According to GW (G₀W₀@PBE), Ca3PClBr2 (P4/mmm) has a calculated band gap E_g of 3.5 eV. At the r²SCAN level, triclinic ZnSn₂PbSe₃S (P1, triclinic) shows a calculated band gap E_g of 0.8 eV. At the HSE level, the (100) surface of Mn2Pt5Zn (Pbam) (13.6 Å film) shows a calculated band gap E_g of 0.0 eV. At the HISS level, the (112̄0) surface plane of hexagonal ZrTa₂NbN₄ (zirconium tantalum niobium nitride) (P6̄m2, hexagonal) (4.5 Å thick layer) shows a calculated band gap E_g of 0.0 eV. According to LDA, a slab cut parallel to the (101̄0) plane of TiCoGe (titanium cobalt germanide) (≈10-Å-thick layer with the outermost Co substituted by Pd, indices in the ordered crystal's lattice basis) has a calculated band gap E_g of 0.0 eV. Experimentally, bulk MnNi3 (ordered fcc, Pm-3m) has a band gap of 0 eV (metallic, no gap). At the HSE level, the rhombohedral Mn-Ni compound MnNi₃ (0001) surface (R3̄m, rhombohedral) (4.0 Å thick layer) shows a calculated band gap E_g of 0.0 eV. According to HSEsol, monoclinic AgCu₂AsS₄ (C2, monoclinic) has a calculated band gap E_g of 0.9 eV. According to LDA, the orthorhombic ordered Ge₂.₅Si₁.₅C (010) surface (Imm2, orthorhombic) (7.3 Å thick layer) has a calculated band gap E_g of 0.0 eV. At the r²SCAN level, the rhombohedral Sr-Mg-Pd-Ag compound SrMgPdAg (112̄0) surface (R3m, rhombohedral) (4.6 Å thick layer) shows a calculated band gap E_g of 0.0 eV. At the HISS+SOC level, the (001) surface plane of orthorhombic Rh₂B (rhodium boride) (Pnnm, orthorhombic) (6.3 Å thick layer) shows a calculated band gap E_g of 0.0 eV. At the HSE level, the trigonal Co-Au-Ag-Sn compound CoAuAgSn₂ (112̄0) surface (P3m1, trigonal) (6.5 Å thick layer) shows a calculated band gap E_g of 0.0 eV. As measured, bulk YInO3 (P63cm) has a band gap of 3.8 eV (powder, diffuse reflectance edge). According to LDA, the (001) surface of YInO3 (Pnma) (8.2 Å film) has a calculated band gap E_g of 1.9 eV. According to LDA, monoclinic Mo₃Si₄Ge₂ (C2, monoclinic) has a calculated band gap E_g of 0.0 eV. According to r²SCAN+rVV10, Zr2Pd3NiAl2 (P3m1) has a calculated band gap E_g of 0.0 eV. According to HSE03, the trigonal Mg-Rh-In compound MgRh₃In₂ (101̄0) surface (P3̄m1, trigonal) (3.9 Å thick layer) has a calculated band gap E_g of 0.0 eV. At the HSE level, the hexagonal Ni-Al compound Ni₅Al (101̄0) surface (P6̄2m, hexagonal) (14.9 Å thick layer) shows a calculated band gap E_g of 0.0 eV. According to TM, KRb2SnPbCl8 (P-1) has a calculated band gap E_g of 0.0 eV. At the HSE03 level, orthorhombic Sc-Zr-Fe compound ScZr₂Fe (Pnma, orthorhombic) shows a calculated band gap E_g of 0.0 eV. According to LDA, tetragonal V-Al compound V₄Al₅ (I4/mmm, tetragonal) has a calculated band gap E_g of 0.0 eV. At the HSE level, orthorhombic Ta-Ru-Ni compound Ta₂RuNi₅ (Cmmm, orthorhombic) shows a calculated band gap E_g of 0.0 eV. At the HSE level, the (112̄0) surface plane of trigonal TlMnVCl₆ (thallium manganese vanadium chloride) (P312, trigonal) (12.6 Å thick layer) shows a calculated band gap E_g of 2.6 eV. According to HSE, monoclinic Ca₂AgBiS₄ (calcium silver bismuth sulfide) (P2/m, monoclinic) has a calculated band gap E_g of 2.1 eV. According to HSE, the hexagonal Fe-Sn compound Fe₃Sn (101̄0) surface (P6₃/mmc, hexagonal) (4.6 Å thick layer) has a calculated band gap E_g of 0.0 eV. According to AM05, HfZrMo4O16 (C2) has a calculated band gap E_g of 2.9 eV.